| crystal | symmetry | case | observed | theory | mean atomic volume [Å^3/atom] |
|---|---|---|---|---|---|
| CdSeTe3Zn3 | R3m | at 4 GPa | - | Stillinger-Weber (force field) | 26.5 |
| Ir4Sb4Se3Te | R3 | - | - | PET-OMat-S (machine-learned potential) | 21.1 |
| AuPd2Zn3 | P4/mmm | +1% biaxial strain in the (001) plane | - | GGA-PBEsol | 14.3 |
| TiHfMoC3 | Imm2 | - | - | r²SCAN | 10.9 |
| Fe2Ge5Mn4Si | Immm | - | - | SevenNet-0 (machine-learned potential) | 14.8 |
| Ba2Cl2Te | P-3m1 | - | - | WC | 35.9 |
| Sc2CoIn | P4/mmm | -1% biaxial strain in the (100) plane | - | r²SCAN | 18.8 |
| SiSr2Zn | Amm2 | - | - | HSEsol | 29.2 |
| InAlN2 | I-42d | - | - | GGA-PBEsol | 12.7 |
| Br3Ca3P | Pm-3m | -1.5% uniaxial strain along [001] | - | PET-OMat-S (machine-learned potential) | 29.0 |
| NbPt2Ru | P4/mmm | - | - | HISS+SOC | 14.8 |
| Mg3PbSe2Te2 | Amm2 | - | - | PET-MAD-S 1.6 (machine-learned potential) | 31.4 |
| CrMo3TiZr | R3m | - | - | r2SCAN+rVV10 | 16.6 |
| InBN2 | P-4m2 | - | - | r²SCAN | 10.0 |
| C4Si2TaTi | P3m1 | - | - | HSEsol | 11.8 |
| HgMg2S5Zn2 | I-4m2 | at 1.5 GPa | - | MS-PBEl | 22.0 |
| AlCrS3 | Cmc21 | - | - | rVV10 | 19.7 |
| GeNaSb | P3m1 | - | - | PBE0 | 27.8 |
| PtSe3TaTe | Cm | -1.2% biaxial strain in the (100) plane | - | rVV10 | 24.1 |
| Ir3Zn | P4/mmm | - | - | HSE | 14.0 |
| Ga3Mg2Ru | R-3m | - | - | PET-OMat-S (machine-learned potential) | 17.0 |
| AlCo7 | Fm-3m | - | - | GGA-PBEsol | 10.6 |
| RbCaSbCl6 | P312 | - | - | GGA-PBEsol | 33.4 |
| TiSi2-type Al2Ru | - | - | - | HSEsol | 13.4 |
| Al3IrRh2 | P4/mmm | - | - | PET-OMAD-S (machine-learned potential) | 13.2 |
| AgNPtSr2 | P4/mmm | - | - | GGA-PBEsol | 21.9 |
| Pd6In3Hf2Ga | Cmmm | - | - | r2SCAN+SOC | 17.3 |
| CNNb2Ta2 | P3m1 | -2% biaxial strain in the (0001) plane | - | GGA-PBEsol | 13.2 |
| Ti5WGa2 | I4/mmm | - | - | PET-OMat-S (machine-learned potential) | 16.2 |
| Au2MgSe4 | I41/a | - | - | r²SCAN | 22.3 |
| L21 AlCu2Ti | - | +1.5% uniaxial strain along [110] | unstrained AlCu2Ti (Fm-3m): volume = 13.66 Å³/atom (diffraction) | GGA-PBEsol | 13.3 |
| PbSiSnSr2 | Pm | +1.2% biaxial strain in the (010) plane | - | r2SCAN+SOC | 31.8 |